* monoclinic Bi1 F1 O2 Pb1 [#6]: DFT (r2SCAN) formation energy from the elements -1.6 eV/atom
* CuCoMnF6 [P42nm]: r2SCAN+U maximum local magnetic moment 4.16 Bohr magnetons, μ_0M 0.00 T, energy by which FM order is favored over the best competing order -40 meV per magnetic atom
* tetragonal In1 La1 Sb2 [#129]: DFT (r2SCAN) formation energy from the elements -0.7 eV/atom
* rhombohedral Ag1 Mg1 O4 V1 [#148]: DFT (r2SCAN) calculated density 4.26 g/cc, decomposition energy (negative if stable) 38 meV per atom, E_coh per atom 5.15 eV/atom
* monoclinic Cu1 H1 O5 S1 Tl1 [#11]: a test of r2SCAN+rVV10's magnetic order (no splitting calculated) HSE06 mean altermagnetic band splitting 0.000 eV
* hexagonal Na1 P1 Sr1 [#189]: LAK calculated minimum direct energy gap 2.02 eV
* rhombohedral I2 Mg5 O12 [#148]: DFT (r2SCAN) net magnetic moment μ 0.0 Bohr magnetons per atom
* MnV2O6 [C2]: r2SCAN+U volume per atom 17 A^3/atom; vs experiment: MnV2O6 (C2/m): volume 11.39 Å³/atom (diffraction)